W4GaSe8 (space group F-43m)
functional: SevenNet-l3i5 (machine-learned potential)
longitudinal speed of sound in a polycrystal: 3.723 km/s
transverse speed of sound in a polycrystal: 1.861 km/s
elastic Debye temperature: 225.8 K

rock-salt SnSe (space group Fm-3m), on the lattice of PbSe
functional: LDA
longitudinal speed of sound in a polycrystal: 3.813 km/s
transverse speed of sound in a polycrystal: 2.251 km/s
elastic Debye temperature: 243.9 K
lab value: unstrained SnSe (Pnma): transverse speed of sound = 1250 m/s (ultrasonic pulse echo); unstrained SnSe (orthorhombic, Pnma): Debye temperature = 210 K (80 K); unstrained SnSe (α, Pnma): longitudinal speed of sound = 2717 m/s

Fe (space group Fm-3m)
functional: PET-OMat-S (machine-learned potential)
longitudinal speed of sound in a polycrystal: 5.189 km/s
transverse speed of sound in a polycrystal: 3.336 km/s
elastic Debye temperature: 500.8 K
lab value: Fe (Im-3m): longitudinal speed of sound = 5900 m/s (typical value), transverse speed of sound = 3.23 km/s (polycrystal, 293 K); Fe (phase not stated): Debye temperature = 453 K (32 to 95 K, calorimetric, heat capacity Debye fit)

VMn2Tl (space group Fm-3m)
functional: MACE-MPA-0 (machine-learned potential)
longitudinal speed of sound in a polycrystal: 4.198 km/s
transverse speed of sound in a polycrystal: 2.259 km/s
elastic Debye temperature: 302.7 K

antiperovskite Ca3PbO (space group Pm-3m), at 1 GPa
functional: RPBE+D3
remark: doubtful
longitudinal speed of sound in a polycrystal: 4.498 km/s
transverse speed of sound in a polycrystal: 2.787 km/s
elastic Debye temperature: 320.9 K

In3PAs2 (space group Imm2)
functional: r²SCAN
longitudinal speed of sound in a polycrystal: 4.394 km/s
transverse speed of sound in a polycrystal: 2.410 km/s
elastic Debye temperature: 264.8 K

hcp Ag (space group P63/mmc), started as hcp
functional: SCC-DFTB (tight binding)
longitudinal speed of sound in a polycrystal: 3.747 km/s
transverse speed of sound in a polycrystal: 1.386 km/s
elastic Debye temperature: 174.7 K
lab value: Ag (Fm-3m): longitudinal speed of sound = 3.6 km/s (isotropic), transverse speed of sound = 1590 m/s (from measured elastic properties), Debye temperature = 226 K (from elastic constants, T to 0 K)

Mo2Al (space group Fm-3m)
functional: EAM (force field)
longitudinal speed of sound in a polycrystal: 5.407 km/s
transverse speed of sound in a polycrystal: 2.182 km/s
elastic Debye temperature: 277.5 K

Ca6SnO8 (space group Fm-3m)
functional: SevenNet-0 (machine-learned potential)
longitudinal speed of sound in a polycrystal: 6.942 km/s
transverse speed of sound in a polycrystal: 4.024 km/s
elastic Debye temperature: 541.6 K

Cu3Ni (space group Pm-3m)
functional: EAM (force field)
longitudinal speed of sound in a polycrystal: 4.900 km/s
transverse speed of sound in a polycrystal: 2.618 km/s
elastic Debye temperature: 384.5 K

CrSe (space group Fm-3m), at 3 GPa
functional: SevenNet-0 (machine-learned potential)
longitudinal speed of sound in a polycrystal: 3.639 km/s
transverse speed of sound in a polycrystal: 1.853 km/s
elastic Debye temperature: 232.3 K

pyrite-type GeO2, on the lattice of RuO2
functional: PET-OMat-S (machine-learned potential)
longitudinal speed of sound in a polycrystal: 7.131 km/s
transverse speed of sound in a polycrystal: 4.238 km/s
elastic Debye temperature: 655.6 K
lab value: unstrained GeO2 (amorphous): longitudinal speed of sound = 3.61 km/s (290 K), Debye temperature = 307 K (from elastic constants, sound velocities); unstrained GeO2 (rutile, P42/mnm): transverse speed of sound = 4.85 km/s (polycrystal)

SnN (space group Fm-3m)
functional: MACE-MPA-0 (machine-learned potential)
longitudinal speed of sound in a polycrystal: 5.594 km/s
transverse speed of sound in a polycrystal: 2.808 km/s
elastic Debye temperature: 382.1 K

Hg3P2 (space group Ia-3)
functional: MACE-MPA-0 (machine-learned potential)
longitudinal speed of sound in a polycrystal: 2.268 km/s
transverse speed of sound in a polycrystal: 0.926 km/s
elastic Debye temperature: 106.2 K

LuN (space group Fm-3m)
functional: PET-OMAD-S (machine-learned potential)
longitudinal speed of sound in a polycrystal: 5.269 km/s
transverse speed of sound in a polycrystal: 3.386 km/s
elastic Debye temperature: 474.7 K

LiIn3 (space group Pm-3m), on the lattice of YIn3
functional: PBEsol
longitudinal speed of sound in a polycrystal: 2.663 km/s
transverse speed of sound in a polycrystal: 1.271 km/s
elastic Debye temperature: 148.0 K

L12 ScAl3 (space group Pm-3m)
functional: PET-OMat-S (machine-learned potential)
longitudinal speed of sound in a polycrystal: 7.368 km/s
transverse speed of sound in a polycrystal: 4.472 km/s
elastic Debye temperature: 568.9 K

rock-salt PbTe
functional: PBEsol
longitudinal speed of sound in a polycrystal: 3.133 km/s
transverse speed of sound in a polycrystal: 1.818 km/s
elastic Debye temperature: 186.9 K
lab value: longitudinal speed of sound = 2910 m/s, or 2.91 km/s (rock-salt, ultrasonic), transverse speed of sound = 1600 m/s (NaCl type), Debye temperature = 125 K (cubic, single crystal)

4H-GeC (space group P63mc), started as P63mc (form 2)
functional: r²SCAN
longitudinal speed of sound in a polycrystal: 8.310 km/s
transverse speed of sound in a polycrystal: 5.258 km/s
elastic Debye temperature: 754.2 K

Ti3Hg (space group Pm-3m)
functional: PET-OMAD-S (machine-learned potential)
longitudinal speed of sound in a polycrystal: 4.446 km/s
transverse speed of sound in a polycrystal: 2.041 km/s
elastic Debye temperature: 266.7 K

MoRu2Al (space group Fm-3m), on the lattice of NbRu2Al
functional: PET-MAD-S 1.6 (machine-learned potential)
longitudinal speed of sound in a polycrystal: 5.760 km/s
transverse speed of sound in a polycrystal: 2.917 km/s
elastic Debye temperature: 398.4 K

ZrCu2Cd (space group Fm-3m)
functional: MACE-MPA-0 (machine-learned potential)
longitudinal speed of sound in a polycrystal: 4.664 km/s
transverse speed of sound in a polycrystal: 2.468 km/s
elastic Debye temperature: 322.1 K

rock-salt ScN (space group Fm-3m)
functional: PET-MAD-S 1.6 (machine-learned potential)
longitudinal speed of sound in a polycrystal: 9.934 km/s
transverse speed of sound in a polycrystal: 6.263 km/s
elastic Debye temperature: 916.4 K
lab value: Debye temperature = 721 K

delta-NbN
functional: PET-MAD-S 1.6 (machine-learned potential)
longitudinal speed of sound in a polycrystal: 6.539 km/s
transverse speed of sound in a polycrystal: 3.025 km/s
elastic Debye temperature: 459.1 K
lab value: Debye temperature = 363 K (calorimetric, heat capacity); NbN (hexagonal epsilon-NbN, P63/mmc): longitudinal speed of sound = 8.77 km/s (ceramic, 300 K, ultrasonic interferometry), transverse speed of sound = 4.91 km/s (ceramic, 300 K, ultrasonic interferometry)